Computed values

compound  space group  theory  result  lab value
potassium bromate (KBrO<sub>3</sub>)  R3m  r2SCAN  band gap pressure coefficient -164 meV/GPa; theoretical volumetric deformation potential of the energy gap 3.47 eV; theoretical V(∂E<sub>g</sub>^dir/∂V) 3.47 eV; B 21.2 GPa  bulk modulus = 18.8 GPa (powder, high-pressure X-ray diffraction)
Cu<sub>2</sub>S<sub>2</sub>SeSn  Cmc2<sub>1</sub>  r2SCAN  V<sub>zz</sub>(Se) -26.0 ×10²¹ V/m²; asymmetry parameter of the electric field gradient at Se 0.47; V<sub>zz</sub>(S) 12.4 ×10²¹ V/m²; asymmetry parameter of the electric field gradient at S 0.05; unsigned quadrupole coupling constant (QCC) of S 20.8 MHz; highest nuclear quadrupole resonance frequency of sulfur 10.4 MHz  -
Cl<sub>6</sub>CsInMg  P312  r2SCAN+rVV10 shifted to the HSE06 gap  refractive index for 589 nm light polarised normal to the c axis 1.67; refractive index at 589 nm for light polarized along c 1.66  -
Y6TeSe3S2  C2/m  r2SCAN  N(E<sub>F</sub>) with SOC 0.45 per eV per atom  -